Formula, Symmetry, Case, Functional, Remark, Highest zone-center phonon frequency [cm⁻¹], experiment
CH2As4, Pm, -, HSE06+D3(BJ), without LO-TO splitting, 3091, -
ordered In0.5Al0.5Sn, No. 123, -, BEEF-vdW, without LO-TO splitting, 176, -
CrSn2, No. 180, -, r2SCAN, not the ground state; without LO-TO splitting, 135, -
Rh2Ta3Ti, No. 99, -, HSE06, without LO-TO splitting, 272, -
AuPt5, No. 123, ε_biax = +1.2% in the (001) plane, PBEsol, without LO-TO splitting, 190, -
K2Na2Te4Ti, No. 21, "(100)-plane biaxial strain: +2%, cell clamped out of plane", HSE06, without LO-TO splitting, 292, -
As2In5N2P, No. 160, -, r2SCAN, without LO-TO splitting, 527, -
ordered Sb2S1.5Se0.5Te, No. 160, -, rVV10, without LO-TO splitting, 235, -
ordered Ba2Si0.5Ge0.5S2Se2, No. 6, uniaxially strained by +1.5% along [010], PBEsol, without LO-TO splitting, 508, -
ordered Sn0.5Ge0.5P0.25As0.75, No. 5, -, PBEsol, without LO-TO splitting, 332, -
Al2GaP3, No. 44, uniaxially strained by +2% along [100], r2SCAN, without LO-TO splitting, 445, -
wurtzite cadmium telluride, -, uniaxially strained by +1% along [0001], CHGNet 0.3.0 (machine-learned potential), without LO-TO splitting, 104, unstrained CdTe (F-43m): highest zone-centre phonon = 141 cm⁻¹ (Raman scattering)
ordered In0.8Al0.2As, No. 82, -, PBEsol, without LO-TO splitting, 330, -
TlPS3, Immm, -, PBEsol, without LO-TO splitting, 631, -
CoIr5, P4/mmm, -, HSE06, without LO-TO splitting, 246, -
TaPt2SSe5, P3m1, +0.8% biaxial strain in the (0001) plane, r2SCAN+D3(BJ), without LO-TO splitting, 324, -
CuS, P63mc, -, r2SCAN, without LO-TO splitting, 327, "CuS (hexagonal covellite, P63/mmc): highest zone-centre phonon = 471 cm⁻¹ (film, Raman spectroscopy)"
BaYZn4, No. 71, same cell size and shape as CaYZn4, r2SCAN, without LO-TO splitting, 196, -
H2SeZr, No. 160, -, PBEsol, without LO-TO splitting, 1353, -
HfIn4Ta, No. 123, "(001)-plane biaxial strain: +2%, cell clamped out of plane", PBEsol, without LO-TO splitting, 162, -
ScN, P-6m2, -, r2SCAN, without LO-TO splitting, 336, "ScN (Fm-3m): highest zone-centre phonon = 340.7 cm⁻¹ (film, spectroscopic ellipsometry)"
AuBaNaSeTe, No. 3, "uniaxial strain ∥ [010]: -2.4%, transverse dimensions constant", r2SCAN, without LO-TO splitting, 226, -
CuPbSr, No. 109, -, r2SCAN, without LO-TO splitting, 170, -
Ir2Si, Fm-3m, -, HSE06, without LO-TO splitting, 386, -
La2O5Se2Zr2, No. 139, under 6 GPa, r2SCAN, without LO-TO splitting, 874, -
cinnabar (mercury sulfide), No. 154, -, r2SCAN+D3(BJ), without LO-TO splitting, 341, highest zone-centre phonon = 342 cm⁻¹ (Raman and infrared spectroscopy)
CuInAu2Sn2, R3m, -, PBEsol, without LO-TO splitting, 168, -
ordered In0.6Al0.4As0.2Sb0.8, No. 160, -, r2SCAN, without LO-TO splitting, 351, -
C6Si5W, No. 156, -, PBEsol, without LO-TO splitting, 884, -
AsB5N4, No. 82, -, GFN1-xTB (tight binding), without LO-TO splitting, 1030, -
BeCd2Te5Zn2, No. 160, same cell size and shape as BeHg2Zn2Te5, PBEsol, without LO-TO splitting, 467, -
inverse perovskite OSnSr3, -, ε_biax = -1.2% in the (001) plane, LDA, without LO-TO splitting, 289, -